{"formula": "tetragonal barium ferroniobate", "sg": "I4/mmm, tetragonal", "xc": "PBE", "maximum atom-resolved spin moment [μB]": 4.144}
{"formula": "orthorhombic Fe4Co", "sg": "Fmmm, orthorhombic", "case": "uniaxially strained by -2% along [010]", "xc": "PBE", "D(E) averaged from about 0.2 eV below to about 0.2 eV above EF [states/eV per atom]": 0.825, "spin polarisation near the Fermi level [%]": 1.21, "maximum atom-resolved spin moment [μB]": 2.471, "energy relative to the unstrained structure [meV atom⁻¹]": 3.376, "σ_uniaxial (tensile > 0) [GPa]": -4.632}
{"formula": "VPtS2Se2", "sg": "P-3m1", "xc": "LDA (VWN)", "D(E) averaged from about 0.2 eV below to about 0.2 eV above EF [states/eV per atom]": 0.490, "spin polarisation near the Fermi level [%]": 72.90, "maximum atom-resolved spin moment [μB]": 1.220}
{"formula": "Ga2TeSe", "sg": "P63mc", "case": "+3% biaxial strain in the (0001) plane, other dimensions held", "xc": "r2SCAN+rVV10", "remark": "without LO-TO splitting", "ω_max(Γ) [cm-1]": 282}
{"formula": "cubic elemental lithium", "sg": "Fm-3m, cubic", "case": "+1% (111) biaxial strain", "xc": "MS2", "V/N [Å^3/atom]": 20.3, "experiment": "unstrained Li (Fm-3m): volume 21.35 Å³/atom (diffraction)"}
{"formula": "MnIn2O4", "sg": "Fd-3m", "case": "+0.75% biaxial strain in the (001) plane", "xc": "PBE+U", "magnetic moment [μ_B/atom]": 0.00}
{"formula": "W2Se3Te", "sg": "P3m1", "xc": "PBE0@PBE", "calculated minimum direct band gap [eV]": 2.337}
{"formula": "CuAu-I GaAlAs2", "xc": "HSE06@PBE", "calculated energy band gap [eV]": 1.77}
{"formula": "tetragonal Cs2PbCdCl6", "sg": "P4/mmm, tetragonal", "case": "-0.5% (001) biaxial strain", "xc": "HSE06@PBE", "calculated energy band gap [eV]": 1.84}
{"formula": "cubic Zn4TeSe3", "sg": "P-43m, cubic", "case": "P = 8 GPa", "xc": "HSE06@PBE", "calculated energy band gap [eV]": 2.21}
{"formula": "In6TeSe3S2", "case": "sheet", "xc": "PBEsol", "remark": "doubtful", "ionization potential (IP) [eV]": 6.13}
{"formula": "MnP-type NiSi", "sg": "Pnma", "xc": "LDA", "D(E) averaged from about 0.2 eV below to about 0.2 eV above EF [states/eV per atom]": 0.251}
{"formula": "trigonal Si2GeSn", "sg": "P3m1, trigonal", "xc": "rVV10", "V/N [Å^3/atom]": 25.1}
{"formula": "WPtS2Te2", "sg": "Cm", "xc": "r2SCAN", "D(E) averaged from about 0.4 eV below to about 0.4 eV above EF [states/eV per atom]": 0.326}
{"formula": "trigonal Nb2W2SSe7", "sg": "P3m1, trigonal", "case": "P = 4 GPa", "xc": "LDA", "D(E) averaged from about 0.4 eV below to about 0.4 eV above EF [states/eV per atom]": 0.387}
{"formula": "trigonal GaInSb2", "sg": "P3m1, trigonal", "xc": "revPBE", "lowest q = 0 optical phonon frequency ν_opt (minus sign if imaginary) [cm-1]": 35.17}
{"formula": "monoclinic HfGe2Si3N8", "sg": "Pm, monoclinic", "xc": "MACE-MPA-0 (machine-learned potential)", "remark": "doubtful: the cell is unstable against strain in DFT", "modulus of rigidity (Hill average) [GPa]": 64.16, "polycrystalline Young's modulus (Hill) [GPa]": 171.1}
{"formula": "orthorhombic Ga4Al2P5As", "sg": "Pmm2, orthorhombic", "xc": "GFN1-xTB (tight binding)", "V/N [Å^3/atom]": 22.2}
{"formula": "cubic AgWO3", "sg": "Pm-3m, cubic", "xc": "PBEsol", "remark": "without LO-TO splitting", "ω_max(Γ) [cm-1]": 641}
{"formula": "ZrTi3N4", "sg": "Pm-3m", "xc": "RPBE", "V/N [Å^3/atom]": 10.5}
{"formula": "2H-SiC", "sg": "P63mc", "case": "started as wurtzite", "xc": "r2SCAN", "relative energy E_rel (reference: R3m structure) [meV atom⁻¹]": 3.45}
{"formula": "trigonal TaNbN2", "sg": "P3m1, trigonal", "xc": "LDA", "D(E) averaged from about 0.2 eV below to about 0.2 eV above EF [states/eV per atom]": 0.254, "Fermi-surface average of vF [10⁵ m/s]": 3.267}
{"formula": "tetragonal potassium chloropalladite", "sg": "P4/mmm, tetragonal", "case": "+0.75% (001) biaxial strain", "xc": "rev-vdW-DF2", "remark": "without LO-TO splitting", "ω_max(Γ) [cm-1]": 319, "experiment": "unstrained K2PdCl4 (P4/mmm): highest zone-centre phonon 332 cm⁻¹ (powder, far-infrared spectrum)"}
{"formula": "trigonal Mo3ReS4Se4", "sg": "P3m1, trigonal", "xc": "r2SCAN+rVV10", "D(E) averaged from about 0.4 eV below to about 0.4 eV above EF [states/eV per atom]": 0.260}